Task: estimate the N12 result for cubic Tl₂SiCl₆ (Fm3̄m).
Answer: formation energy per atom -1.06 eV/atom

Task: estimate the optB88-vdW result for trigonal V₃S₂Se₄ (P3̄m1) (remark: doubtful: it includes the strain energy of another functional's geometry).
Answer: formation energy per atom -0.92 eV/atom

Task: estimate the AM05 result for orthorhombic NiHfTi (Fmmm) (remark: doubtful: it includes the strain energy of another functional's geometry).
Answer: formation energy per atom -0.28 eV/atom

Q: What does vdW-DF3-opt1 give for monoclinic Ga₄PN₂Sb (Pm)?
A: The formation energy per atom is -0.18 eV/atom.

Task: estimate the optB88-vdW result for tetragonal ZnHg₃Se₄ (I4̄2m).
Answer: formation energy per atom -0.26 eV/atom

Task: estimate the DFT (r2SCAN) result for rhombohedral TiCaO₃ (R3̄).
Answer: formation energy per atom -3.40 eV/atom
Experimentally, TiCaO3 (Pnma) has a formation enthalpy of -1661 kJ/mol (298 K, Kubaschewski's thermochemical tables).

Q: What does DFT (r2SCAN) give for monoclinic ZrNaPO₅ (C2/c)?
A: The formation energy per atom is -2.94 eV/atom.

Task: estimate the RPA@r2SCAN result for hexagonal Al₂O₃ (P6₃/mmc).
Answer: formation energy per atom -3.31 eV/atom
In the lab, Al2O3 (phase not stated) shows a formation enthalpy of -1676 kJ/mol (298.15 K).

Q: What does DFT (r2SCAN) give for triclinic TlScLi₂S₂Se₂ (P1)?
A: The formation energy per atom is -1.25 eV/atom.

Q: What does PET-OMAD-S (machine-learned potential) give for orthorhombic Ga₂AlN₃ (Imm2)?
A: The formation energy per atom is -0.90 eV/atom.

Task: estimate the DFT (r2SCAN) result for rhombohedral MoCu₂Br₆ (R3̄) (remark: doubtful: it includes the strain energy of another functional's geometry).
Answer: formation energy per atom -0.66 eV/atom

Q: What does DFT (r2SCAN) give for ullmannite-type BiIrSe?
A: The formation energy per atom is -0.32 eV/atom.

Q: What does hybrid DFT (HSE06) give for orthorhombic PtCa₂O₄ (Cmmm) (remark: doubtful: it includes the strain energy of another functional's geometry)?
A: The formation energy per atom is -2.08 eV/atom.

Q: What does DFT (LDA) give for trigonal Zn₃CdMg₂Te₆ (P3m1)?
A: The formation energy per atom is -0.43 eV/atom.

Task: estimate the r2SCAN+rVV10 result for rhombohedral Ge₂O₃ (R3̄).
Answer: formation energy per atom -1.61 eV/atom

Q: What does DFT (r2SCAN) give for MgZn3O4 (Pmmm)?
A: The formation energy per atom is -1.93 eV/atom.

Q: What does PET-MAD-S 1.6 (machine-learned potential) give for monoclinic Ti₄C₃ (C2/m)?
A: The formation energy per atom is -0.90 eV/atom.

Q: What does DFT (r2SCAN) give for Zn4AsPN6 (Cm)?
A: The formation energy per atom is -0.32 eV/atom.

Q: What does MS2 give for YTiB4 (Immm) (remark: doubtful: it includes the strain energy of another functional's geometry)?
A: The formation energy per atom is -0.71 eV/atom.

Q: What does DFT (LDA) give for orthorhombic Ir₂SrB₂ (Fddd)?
A: The formation energy per atom is -0.62 eV/atom.

Q: What does DFT (LDA) give for rhombohedral SnCoLa₂ (R3m)?
A: The formation energy per atom is -0.24 eV/atom.

Task: estimate the SevenNet-l3i5 (machine-learned potential) result for monoclinic SnPbSTe (C2/m).
Answer: formation energy per atom -0.40 eV/atom

Task: estimate the PBEsol+D3 result for rhombohedral CaPbS₂ (R3̄m).
Answer: formation energy per atom -1.58 eV/atom

Q: What does DFT (PBEsol) give for orthorhombic SnCsCl₃ (Pnma)?
A: The formation energy per atom is -1.50 eV/atom.

Task: estimate the DFT (r2SCAN) result for monoclinic Pd₁₀NbTa (C2/m).
Answer: formation energy per atom -0.39 eV/atom

Q: What does r2SCAN+SOC give for orthorhombic Mo₂NbC (Cmcm)?
A: The formation energy per atom is -0.07 eV/atom.

Task: estimate the hybrid DFT (HSE06) result for tetragonal Mo₃TaHf₂ (P4mm).
Answer: formation energy per atom -0.05 eV/atom

Q: What does hybrid DFT (HSE06) give for Cs2RbMg3H9 (R-3m)?
A: The formation energy per atom is -0.27 eV/atom.

Q: What does r2SCAN+SOC give for TaAgPtPd (I-4m2)?
A: The formation energy per atom is -0.24 eV/atom.

Q: What does SOGGA give for monoclinic Cd₂Pb₄Se₃Te₃ (Cm)?
A: The formation energy per atom is -0.37 eV/atom.

Q: What does RPA@PBEsol give for cubic SnMnCo₂ (Fm3̄m) (remark: doubtful: it includes the strain energy of another functional's geometry)?
A: The formation energy per atom is -0.17 eV/atom.
In the lab, it shows a formation enthalpy of -62.41 kJ/mol (powder, 298 K, high-temperature direct synthesis calorimetry).

Task: estimate the r2SCAN+rVV10 result for cubic RuMn₂Cr (Fm3̄m) (remark: doubtful: it includes the strain energy of another functional's geometry).
Answer: formation energy per atom 0.32 eV/atom